Calculations on magnesium mercury sulfide (Mg₄HgS₅) (space group R3m, no. 160) with r2SCAN+rVV10 yield a V/N of 23.0 Å³/atom.

With r2SCAN, we obtain for Sc3Ag (space group Imma) a V/N of 22.3 Å³/atom.

Experimentally, KLiSe (P4/nmm) has a volume of 24.62 Å³/atom (diffraction). Calculations on potassium lithium selenide (KLiSe) (space group P4/nmm, no. 129) with r2SCAN+rVV10 yield a V/N of 23.9 Å³/atom.

With r2SCAN, we obtain for SrSn2P2 (space group R-3m) a V/N of 26.2 Å³/atom.

With r2SCAN+rVV10, we obtain for gallium hafnium selenide (Ga₁₅HfSe₄₀) (space group P1, no. 1) a V/N of 25.5 Å³/atom.

Calculations on intermetallic TiCoNi₂ (space group Amm2, no. 38) with r2SCAN yield a V/N of 11.4 Å³/atom.

Calculations on zinc manganese titanium oxide (ZnMnTi₂O₆) (space group R3, no. 146) with r2SCAN+U yield a V/N of 10.5 Å³/atom.

Calculations on YPd6Si4 (space group P-6m2) with r2SCAN yield a V/N of 15.3 Å³/atom.

With r2SCAN, we obtain for Na₁₅Pt₈InH₁₆F₆₄ (space group C2, no. 5) a V/N of 11.7 Å³/atom.

Calculations on HgC2NH8Br3 (space group P21/m) with r2SCAN+rVV10 yield a V/N of 14.3 Å³/atom.

Experiment gives HfRu (Pm-3m) a volume of 16.90 Å³/atom (diffraction). Calculations on B2 HfRu (space group Pm-3m) with r2SCAN+rVV10 yield a V/N of 16.7 Å³/atom.

With r2SCAN+rVV10, we obtain for indium bismuth telluride (In₄BiTe₂) (space group I4₁/amd, no. 141) a V/N of 32.4 Å³/atom.

Calculations on iron gallium boride (Fe₆Ga₂B) (space group Fm3̄m, no. 225) with r2SCAN yield a V/N of 11.8 Å³/atom.

With r2SCAN+U, we obtain for yttrium copper manganese oxide (Y₇Cu₁₆MnO₃₂) (space group C2, no. 5) a V/N of 10.7 Å³/atom.

Calculations on cesium thallium bismuth bromide (CsTl₂Bi₂Br₉) (space group P3̄m1, no. 164) with r2SCAN+rVV10 yield a V/N of 36.6 Å³/atom.

With r2SCAN, we obtain for Sr3BiN (space group P63/mmc) a V/N of 29.7 Å³/atom.

With LDA, we obtain for intermetallic Mo₅Cr₄ (space group I4/mmm, no. 139) a V/N of 13.3 Å³/atom.

With r2SCAN, we obtain for intermetallic Hf₂ZrAl (space group P6₃/mmc, no. 194) a V/N of 21.4 Å³/atom.

Calculations on Rb₈Na₁₆Sb₇AsSe₃₂ (space group I4̄2m, no. 121) with HSEsol yield a V/N of 31.2 Å³/atom.

With r2SCAN+rVV10, we obtain for tungsten molybdenum oxide (W₁₁MoO₃₆) (space group Pmmm, no. 47) a V/N of 14.9 Å³/atom.

With vdW-DF-cx, we obtain for niobium platinum telluride (Nb₂PtTe₆) (space group C2/m, no. 12) a V/N of 26.1 Å³/atom.

As measured, Ba2Nd2Fe4O11 (Pmna) has a volume of 12.74 Å³/atom (diffraction). With HSE06, we obtain for barium neodymium iron oxide (Ba₂Nd₂Fe₄O₁₁) (space group Cmmm, no. 65) a V/N of 12.7 Å³/atom.

With r2SCAN, we obtain for iron cobalt aluminum boride (Fe₄CoAlB₂) (space group I4/mcm, no. 140) a V/N of 10.1 Å³/atom.

With r2SCAN, we obtain for iron phosphide (Fe₅₃P) (space group R32, no. 155) a V/N of 12.2 Å³/atom.

In experiments on Nb2O5 (C2/c), the volume is 11.91 Å³/atom (diffraction). With HSE06, we obtain for B-niobia (space group C2/c, no. 15) a V/N of 12.0 Å³/atom.

Calculations on aluminium telluride (space group R3̄m, no. 166) with r2SCAN+D4 yield a V/N of 27.5 Å³/atom.

Calculations on YIn2Pb (space group P4/mmm) with r2SCAN yield a V/N of 26.0 Å³/atom.

Measurements on SnNbS2 (P63/mmc) find a volume of 20.78 Å³/atom (diffraction). With r2SCAN, we obtain for tin niobium sulfide (SnNbS₂) (space group P6₃/mmc, no. 194) a V/N of 21.1 Å³/atom.

With r2SCAN, we obtain for thallium lanthanum oxide (Tl₃LaO₆) (space group P2₁/m, no. 11) a V/N of 14.4 Å³/atom.

With r2SCAN, we obtain for iron cobalt boride (FeCo₃B₄) (space group Pm, no. 6) a V/N of 7.7 Å³/atom.

Calculations on sodium magnesium oxide (Na₂Mg₂O₃) (space group P2₁/c, no. 14) with r2SCAN yield a V/N of 12.8 Å³/atom.

As measured, ScGa3 (Pm-3m) has a volume of 17.17 Å³/atom (diffraction). With LDA, we obtain for AuCu3-type ScGa₃ a V/N of 15.9 Å³/atom.